Computed values

Within PBE, a (11-20) film of GaAlP2 (about 8 Å thick ({110} on the underlying cubic axes), with Sb for the outermost P) (remark: doubtful: the gap is so narrow that the bands may be crossed or inverted) is found to have a calculated band gap E_g of 0.11 eV. The (0 0 1) facet of B1 MgS (film thickness 15.7 Å) was studied in PBE, where its calculated band gap E_g equals 2.77 eV. In experiments on GaTe0.5Se0.5 (alloy, monoclinic, C2/m), the band gap is 1.8 eV (nanostructure, photoluminescence). A two-dimensional crystal of Ga2TeSe (Cm, no. 8) (1-layer-thick film) was studied in PBE0@PBE, where its calculated band gap E_g equals 2.93 eV. In the lab, bulk HfSiO4 (amorphous) shows a band gap of 6.0 eV. The (1 1 0) facet of zircon-type HfSiO4 (film thickness 7.0 Å) was studied in HSE06@PBE, where its calculated band gap E_g equals 6.11 eV. A (001) surface slab of CsI (approximately 12 Å thick, with Ag on the outermost Cs sites) was studied in HSE06@PBE, where its calculated band gap E_g equals 1.85 eV. Experiment gives bulk AlAs (F-43m) a band gap of 2.16 eV (298 K). The (110) surface of zinc-blende AlAs (F-43m) (6.1 Å film) was studied in HSE06@PBE, where its calculated band gap E_g equals 0.95 eV. When SiO2 (phase not stated) is measured, the band gap is 9.0 eV (300 K). Within PBE0@PBE, SiO2 (P21, no. 4) is found to have a calculated band gap E_g of 8.03 eV. In3Al2GaN6 (P31m) was studied in PBE, where its calculated band gap E_g equals 0.70 eV. When bulk AlN (zinc blende, F-43m) is measured, the band gap is 5.34 eV (indirect). Within HSE06@PBE, the (1 1 0) facet of AlN (F-43m, no. 216) (film thickness 10.8 Å) is found to have a calculated band gap E_g of 3.88 eV. Ba2LaTaO6 (C2/m, no. 12) was studied in PBEsol, where its calculated band gap E_g equals 3.46 eV. Within PBEsol, the (1 1 0) facet of CoAuSb4 (P2/m, no. 10) (film thickness 12.7 Å) is found to have a calculated band gap E_g of 0.00 eV. Within PBEsol, Pb4Al2TaNbO12 (I4/mmm, no. 139) is found to have a calculated band gap E_g of 1.12 eV. Experiment gives CdCl2 (R-3m) a band gap of 6.4 eV (single crystal, near-normal-incidence reflectance). Within HSE06@PBE, CdCl2 (R-3m, no. 166) is found to have a calculated band gap E_g of 4.71 eV. In2GaAs3 (P3m1, no. 156) was studied in HSE06, where its calculated band gap E_g equals 0.18 eV. Within RPBE, a (10-10) surface slab of MoC (approximately 8 Å thick, with P on the outermost C sites) is found to have a calculated band gap E_g of 0.00 eV. Experiment gives HfTiO4 (orthorhombic, Pbcn) an optical gap of 3.42 eV (film, annealed, indirect allowed transition, XPS Hf:Ti 0.38:0.62, optical absorption). Within HSEsol, the (0 0 1) facet of HfTiO4 (P2/c, no. 13) (film thickness 7.7 Å) is found to have a calculated band gap E_g of 3.88 eV. In experiments on bulk FePSe3 (rhombohedral, R-3), the optical gap is 1.3 eV. Within PBE+D3(BJ), a two-dimensional crystal of FePSe3 (R-3, no. 148) (1-layer-thick film) (remark: doubtful) is found to have a calculated band gap E_g of 0.19 eV. Within rVV10, a two-dimensional crystal of ZrSnS2Se2 (Pm, no. 6) (3-layer slab) is found to have a calculated band gap E_g of 0.00 eV. Within rev-vdW-DF2, HfZr2In3C6 (Pm) is found to have a calculated band gap E_g of 0.00 eV. Measurements on bulk PbGeS3 (monoclinic, P21/c) find a band gap of 2.57 eV. A two-dimensional crystal of PbGeS3 (P21/c, no. 14) (2-layer slab) was studied in LDA, where its calculated band gap E_g equals 1.77 eV. The (0 1 0) facet of GeSiO4 (P21/c, no. 14) (film thickness 6.5 Å) was studied in PBEsol, where its calculated band gap E_g equals 3.02 eV. Measurements on TiSi (Pnma) find a band gap of 0 eV (metallic, no gap). B27 TiSi was studied in PBE+D2, where its calculated band gap E_g equals 0.00 eV. As measured, bulk InGaP2 (phase not stated) has a band gap of 1.8 eV. Within HSE06@PBE, the (11-20) facet of InGaP2 (P3m1, no. 156) (film thickness 8.0 Å) is found to have a calculated band gap E_g of 2.33 eV. Experiment gives SnS2 (P-3m1) a band gap of 2.27 eV (monolayer). Within optB88-vdW, a two-dimensional crystal of 2H-SnS2 (P-3m1, no. 164) (4-layer slab) is found to have a calculated band gap E_g of 1.16 eV. Within PBE, the (010) surface of PdNiGeSi (Pmc21) (6.1 Å film) is found to have a calculated band gap E_g of 0.00 eV. When bulk SnO2 (rutile, P42/mnm) is measured, the band gap is 3.7 eV. Within RPBE, the (1 1 0) facet of rutile SnO2 (film thickness 6.8 Å) is found to have a calculated band gap E_g of 1.28 eV. HfTi2Ta3N6 (Pmm2, no. 25) was studied in r2SCAN, where its calculated band gap E_g equals 0.00 eV. The (1 0 0) facet of SrBiO2I (Cmcm, no. 63) (film thickness 5.9 Å) was studied in HSEsol, where its calculated band gap E_g equals 3.62 eV. Within LDA (VWN), Pb3SnTe3S (P4/mmm, no. 123) (remark: doubtful: the gap is so narrow that the bands may be crossed or inverted) is found to have a calculated band gap E_g of 0.06 eV. Within HSE06@PBE, Ga3Al2PSb4 (Cm) is found to have a calculated band gap E_g of 0.70 eV. Within HSE06@PBE, a (110) surface slab of CdTe (approximately 14 Å thick, with S on the outermost Te sites) is found to have a calculated band gap E_g of 1.54 eV. Within HSEsol, In2AlGaP3As (Cm) is found to have a calculated band gap E_g of 1.60 eV.